When Al3Mg (space group Pm-3m, #221) is calculated with linear response in r2SCAN, the λ_e-ph is 0.39.
We ran linear response in PBEsol on Y2HfN3 (space group Immm) and found that its λ_e-ph is 0.37.
We ran linear response in PBEsol on NaSn2 (space group P6/mmm, #191) and found that its λ_e-ph is 0.69.
When La4Ac (space group R-3m) is calculated with linear response in PBEsol, the λ_e-ph is 2.27.
We ran linear response in PBEsol on CaPb3 (space group Pm-3m, #221) and found that its λ_e-ph is 0.39.
When MAX-phase AlNTi2 is calculated with linear response in PBEsol, the λ_e-ph is 0.27.
When Cd3Pd2PtRa3 (space group P-62m, #189) is calculated with linear response in PBEsol, the λ_e-ph is 0.29.
When zirconium silicon sulfide (space group P4/nmm, #129) is calculated with linear response in PBEsol, the λ_e-ph is 0.12.
We ran linear response in PBEsol on Ag2TlSb (space group P-6m2) and found that its λ_e-ph is 0.57.
When SrYAl2Si2 (space group P63/mmc) is calculated with linear response in PBEsol, the λ_e-ph is 0.33.
When HgPt (space group P4/mmm, #123) is calculated with linear response in PBEsol, the λ_e-ph is 0.15.
When RhBe5 (space group F-43m) is calculated with linear response in r2SCAN, the λ_e-ph is 0.46.
We ran linear response in PBEsol on IrPbTi6 (space group Pm-3, #200) and found that its λ_e-ph is 0.78.
When BiCaPt (space group F-43m, #216) is calculated with linear response in PBEsol, the λ_e-ph is 0.46.
We ran linear response in PBEsol on HfPd5 (space group P-62m) and found that its λ_e-ph is 0.10.
We ran linear response in PBEsol on CdPbSbTa (space group P4/nmm, #129) and found that its λ_e-ph is 0.63.
When Hg2K (space group Imma, #74) is calculated with linear response in PBEsol, the λ_e-ph is 0.80.
We ran linear response in r2SCAN on rock-salt tantalum carbide and found that its λ_e-ph is 0.96. In the lab, it shows an electron–phonon coupling constant of 0.65 (rock salt, powder, by McMillan's formula, specific heat and Tc with McMillan formula).
We ran linear response in r2SCAN on Hg2Mg (space group I4/mmm, #139) and found that its λ_e-ph is 0.62.
We ran linear response in PBEsol on L10 GaTi (space group P4/mmm, #123) and found that its λ_e-ph is 0.35.
We ran linear response in PBEsol on BaIrIn2 (space group Cmcm) and found that its λ_e-ph is 0.41.
When PSiTa (space group P4/nmm, #129) is calculated with linear response in PBEsol, the λ_e-ph is 0.27.
When B2 ZrRu (space group Pm-3m) is calculated with linear response in PBEsol, the λ_e-ph is 0.17.
When BiRuTh (space group F-43m, #216) is calculated with linear response in PBEsol, the λ_e-ph is 1.92.
We ran linear response in PBEsol on YPt5Al2 (space group I4/mmm) and found that its λ_e-ph is 0.15.
When rock-salt scandium arsenide is calculated with linear response in PBEsol, the λ_e-ph is 0.12.
When NaSb2Sn2 (space group R-3m, #166) is calculated with linear response in PBEsol, the λ_e-ph is 0.96.
We ran linear response in PBEsol on In2Pb4Sn (space group I4/mmm, #139) and found that its λ_e-ph is 1.24.
When YPdSi3 (space group I4mm) is calculated with linear response in PBEsol, the λ_e-ph is 0.70.
When HHf2N (space group P3m1, #156) is calculated with linear response in PBEsol, the λ_e-ph is 0.21.
We ran linear response in PBEsol on Ba2CuSi2P (space group P3m1) and found that its λ_e-ph is 0.39.
When rock-salt scandium bismuthide (space group Fm-3m, #225) is calculated with linear response in PBEsol, the λ_e-ph is 0.12.